DFT results

When Ba$_{3}$SrTaNbO$_{9}$ [P3m1, No. 156] is calculated with GW (G0W0 from HSE06), the calculated VBM–CBM gap is 5.37 eV.
We ran PBE0 on CsLiGeF6 [P312] and found that its calculated VBM–CBM gap is 9.22 eV.
When C$_{4}$Cl$_{3}$CoO$_{4}$Pb [R3, No. 146] is calculated with TASK, the calculated VBM–CBM gap is 2.38 eV.
When V$_{2}$Mn$_{3}$CoPb$_{2}$ [R3m, No. 160] is calculated with HSE12s (remark: doubtful), the calculated VBM–CBM gap is 0.77 eV.
We ran LDA on H$_{2}$Zn$_{2}$O$_{3}$ [P$\bar{3}$m1, No. 164] and found that its calculated VBM–CBM gap is 1.50 eV.
When CaCdNb$_{4}$O$_{12}$ [C2/m, No. 12] (-0.5% uniaxial strain parallel to [010]) is calculated with r2SCAN, the calculated VBM–CBM gap is 3.72 eV.
We ran r2SCAN+D3(BJ) on HgO [P3221] and found that its calculated VBM–CBM gap is 1.40 eV. Experimentally, HgO (Pnma) has a band gap of 1.9 eV (powder).
When ordered GeSe$_{0.5}$Te$_{0.5}$ [Pmn2$_{1}$, No. 31] is calculated with HSE06, the calculated VBM–CBM gap is 0.81 eV.
When Mo7Ru [Im-3m] (on the lattice of V7Ru) is calculated with LDA, the calculated VBM–CBM gap is 0.00 eV.
When CuAgC$_{4}$N$_{6}$ [Amm2, No. 38] (-1% (001) biaxial strain) is calculated with r2SCAN0, the calculated VBM–CBM gap is 4.65 eV.
We ran HSE12 on Li$_{3}$AsSSe$_{3}$ [Cm, No. 8] (remark: doubtful: a label or description may not fit the structure that was computed) and found that its calculated VBM–CBM gap is 2.88 eV.
We ran r2SCAN+rVV10 on TiNi$_{5}$ [Cmmm, No. 65] (-1.5% (001) biaxial strain) and found that its calculated VBM–CBM gap is 0.00 eV.
We ran HISS on Pd$_{4}$Cu$_{3}$Sn$_{2}$ [C2/m, No. 12] (biaxially strained by +2% in the (100) plane, cell otherwise fixed) and found that its calculated VBM–CBM gap is 0.00 eV.
We ran LDA on C18H16N4O2 [P-1] (at 6 GPa) and found that its calculated VBM–CBM gap is 1.37 eV.
We ran LDA on Ba3OsSb2O6 [P-3m1] and found that its calculated VBM–CBM gap is 0.00 eV.
We ran WC on ordered MgSe0.25S0.25Te0.5 [Aem2] and found that its calculated VBM–CBM gap is 2.12 eV.
When HfZr$_{3}$Pb$_{2}$As$_{2}$ [P3m1, No. 156] is calculated with HSEsol+SOC, the calculated VBM–CBM gap is 0.00 eV.
We ran r2SCAN on Na2NiSnO4 [P2/m] (spins parallel) and found that its calculated VBM–CBM gap is 1.88 eV.
When MnBAsO [Pmc2$_{1}$, No. 26] (under 6 GPa pressure) is calculated with r2SCAN, the calculated VBM–CBM gap is 0.00 eV.
When Ag$_{2}$CdSnSSe$_{3}$ [Aem2, No. 39] is calculated with HSE06, the calculated VBM–CBM gap is 0.26 eV.
When Rh$_{3}$Ga [Fm$\bar{3}$m, No. 225] is calculated with LDA, the calculated VBM–CBM gap is 0.00 eV.
When Cs$_{2}$NaFeF$_{6}$ [Fm$\bar{3}$m, No. 225] is calculated with evGW0@r2SCAN, the calculated VBM–CBM gap is 8.85 eV.
When Sn4GeSi7 [P3m1] is calculated with HSE06 (remark: doubtful: so small a gap may close between the k-points), the calculated VBM–CBM gap is 0.02 eV.
We ran HSE06 on antiperovskite Sr$_{3}$SnO and found that its calculated VBM–CBM gap is 0.22 eV.
We ran revPBE0 on Yb2H3Br [P-3m1] (remark: 4f levels left out) and found that its calculated VBM–CBM gap is 3.23 eV.
We ran AM05 on Pt3Mn4 [R3] (remark: not the ground state) and found that its calculated VBM–CBM gap is 0.00 eV.
We ran evGW@r2SCAN on CdTiO3 [Pnma] and found that its calculated VBM–CBM gap is 4.03 eV. Measurements on it find a band gap of 2.8 eV (powder, diffuse reflectance).
We ran HLE17 on C8H8O2Te2 [P-1] (at 3 GPa) and found that its calculated VBM–CBM gap is 0.00 eV.
We ran HSE06 on Ir$_{2}$NiSn [P4/mmm, No. 123] and found that its calculated VBM–CBM gap is 0.00 eV.
When bismuth oxide [R3m, No. 160] is calculated with vdW-DF2 (remark: doubtful: it relaxed to a cell whose proportions differ from the given one's by over 8%), the calculated VBM–CBM gap is 2.13 eV. When Bi2O3 (phase not stated) is measured, the band gap is 2.8 eV (300 K, direct).
We ran HSE06 on B$_{6}$NP$_{5}$ [Pmm2, No. 25] (-1.5% (001) biaxial strain) and found that its calculated VBM–CBM gap is 1.75 eV.
We ran ωB97X on RbCdSbCl6 [P312] (+1.2% biaxial strain in the (0001) plane) and found that its calculated VBM–CBM gap is 8.70 eV.